PET-OMAD-S (machine-learned potential) predicts that hexagonal close-packed rhenium (+1.5% isotropic strain within the (0001) plane) (remark: without LO-TO splitting) has a top zone-centre optical mode of 152 cm-1.
PBE gives TiSi₂O₆ (C222, no. 21) (-2.4% [010] uniaxial strain, lateral dimensions fixed) (remark: without LO-TO splitting) a top zone-centre optical mode of 1152 cm-1.
PBE+D2 gives 2H-aluminum nitride (-1% axial strain in the [0001] direction) (remark: without LO-TO splitting) a top zone-centre optical mode of 731 cm-1. Experiment gives AlN (F-43m) a highest zone-centre phonon of 646 cm⁻¹ (film, infrared spectroscopic ellipsometry).
PET-OMat-S (machine-learned potential) gives NaCuVN₂ (P4̄m2, no. 115) (remark: without LO-TO splitting) a top zone-centre optical mode of 520 cm-1.
MACE-MPA-0+D3(BJ) (machine-learned potential) predicts that BaAl₂ZrO₆ (R32, no. 155) (remark: without LO-TO splitting) has a top zone-centre optical mode of 749 cm-1.
LDA predicts that CdI2-type nickel ditelluride ((0001) plane strained biaxially by +2%, remaining dimensions unchanged) (remark: without LO-TO splitting) has a top zone-centre optical mode of 213 cm-1.
PET-OMat-S (machine-learned potential) predicts that alpha-tungstic oxide (P4/ncc, no. 130) (at 8 GPa) (remark: without LO-TO splitting) has a top zone-centre optical mode of 1050 cm-1.
LDA predicts that InGa₂Sb₃ (P3m1, no. 156) (remark: without LO-TO splitting) has a top zone-centre optical mode of 217 cm-1.